Computed values

crystal & space group & case & theory & result & measured \\
\hline
SnCd3SSe3 & R3m & at 1 GPa & GGA-PBEsol & D(E) averaged from about 0.2 eV below to about 0.2 eV above EF 0.132 states/eV per atom & - \\
tetragonal Bi2O2Se & I4/mmm & - & MACE-MPA-0 (machine-learned potential) & volume per atom 19.1 Å3/atom & volume 18.49 Å³/atom (diffraction) \\
trigonal ordered In0.125Ga0.875Se0.75S0.25 & P3m1 & under an applied pressure of 1 GPa & rVV10 & volume per atom 24.6 Å3/atom & - \\
NiCu4 & I4/m & - & EAM (force field) & min. optical phonon freq. at Γ (imag. as negative) 161.7 cm^-1 & - \\
orthorhombic ordered ScP0.25As0.75 & Cmmm & ε_[010] = +3%, uniaxial & r2SCAN+SOC & volume per atom 20.5 Å3/atom & - \\
tetragonal ordered ZrSiTe0.5Se0.5 & P4mm & biaxial ε∥ = +2%, (110) plane & r²SCAN & lattice constant a 3.657 Å; cell length c 9.703 Å; calculated density 5.699 g/cm3; average distance from each atom to its closest neighbor 2.725 Å; shortest bond length from Zr to its first coordination sphere 2.761 Å; first-shell Zr bond distance (max.) 2.973 Å & - \\
Pd2AuIn & P4/mmm & - & r²SCAN & ρ(300 K) 10.3 μΩ cm & - \\
LuSbI6 & C2 & +1% biaxial strain in the (001) plane & optB88-vdW & calculated minimum direct energy gap 2.406 eV & - \\